PtZr (Pm-3m): calculated and measured properties

Lattice constant a
- calculated, PBE: 3.351 Å
- calculated, PBEsol: 3.311 Å
- calculated, r2SCAN: 3.342 Å
- lab: 3.31 Å (diffraction)

Volume
- calculated, PW91: 18.95 Å³/atom
- calculated, LAK: 19.34 Å³/atom
- calculated, PET-OMat-S (machine-learned potential): 18.88 Å³/atom
- calculated, LDA: 17.76 Å³/atom
- calculated, revPBE: 18.97 Å³/atom
- calculated, MACE-MPA-0 (machine-learned potential): 19 Å³/atom
- calculated, PBEsol: 18.2 Å³/atom
- calculated, EAM (force field): 19.72 Å³/atom
- calculated, r2SCAN: 18.67 Å³/atom
- calculated, r2SCAN+rVV10: 18.49 Å³/atom
- calculated, PBE: 18.87 Å³/atom
- lab: 18.13 Å³/atom (diffraction)